Os2OCl8 (space group C2/m); r²SCAN+rVV10; main component Vzz of the EFG tensor at Os 17.3 ×10²¹ V/m²; ηQ(Os) 0.88; magnitude of the Os quadrupole coupling constant 360 MHz; position of the highest-frequency peak in the osmium NQR spectrum 202 MHz
AgAu2GeSe4 (space group I222); r²SCAN+rVV10; main component Vzz of the EFG tensor at Ag -1.09 ×10²¹ V/m²; ηQ(Ag) 0.15; main component Vzz of the EFG tensor at Au -36.6 ×10²¹ V/m²; ηQ(Au) 0.01; magnitude of the Au quadrupole coupling constant 484 MHz; position of the highest-frequency peak in the gold NQR spectrum 242 MHz
AgCd2GaS4(100)/BiPO4(10-10) interface; r²SCAN+rVV10 with HSE06 band edges; valence band offset Ev(AgCd2GaS4) − Ev(BiPO4) 2.16 eV; conduction band offset Ec(AgCd2GaS4) − Ec(BiPO4) -0.53 eV
Sr2Ir3O9 (space group I23); r²SCAN; main component Vzz of the EFG tensor at Ir -28.4 ×10²¹ V/m²; ηQ(Ir) 0.82
IrCuGa (space group #187), 193Ir nuclear gamma resonance (NGR) spectrum; r²SCAN; quadrupole splitting ΔEQ of Ir -2.91 mm/s; main component Vzz of the EFG tensor at Ir -18.9 ×10²¹ V/m²; ηQ(Ir) 0.00
Mg2AuAl3 (space group P63/mmc); r²SCAN; main component Vzz of the EFG tensor at Au -14.9 ×10²¹ V/m²; ηQ(Au) 0.00
La6RuCl11 (space group #12); r²SCAN+rVV10; volume per atom 27.7 Å³ per atom
CoNi3Rh3 (space group #176); r²SCAN+SOC; Rh orbital moment for magnetization along the c axis 0.073 μB; local orbital moment on Co for spin quantisation along the a axis 0.086 μB; local orbital moment on Rh for spin quantisation along the a axis 0.070 μB
Ca8AuZn2 (space group #12); r²SCAN; distance to the convex hull 40 meV per atom; cohesion energy 2.33 eV atom⁻¹; density of states at the Fermi level 0.80 per eV per atom; unrenormalised electronic heat capacity coefficient 20.9 mJ/(mol K²)
Sr4V2O4(Se2O5)(SeO3)4 (space group #43), on the r2SCAN structure; G0W0@PBE; calculated minimum direct band gap 5.08 eV; vs observed: band gap 2.66 eV (powder, UV-vis diffuse reflectance)
HfW3Fe8 (space group P3m1); r²SCAN+SOC; magnetic anisotropy constant K -1.15 MJ/m³; magneto-crystalline anisotropy energy E_MCA -0.14 meV per magnetic atom
Rh2O3(II)-type Al2O3, Ga substitutional on Al (Ga_Al); r²SCAN with HSE06 band edges; (0/2-) charge transition level above the VBM 7.27 eV; (0/2-) charge transition level below the CBM 0.22 eV